We ran HISS on rock-salt indium arsenide (-1.5% uniaxial strain parallel to [110]) (remark: without LO-TO splitting) and found that its highest-frequency Γ mode without LO–TO splitting is 115 cm-1. Experiment gives unstrained InAs (zinc blende, F-43m) a highest zone-centre phonon of 218.7 cm⁻¹ (300 K, micro-Raman backscattering).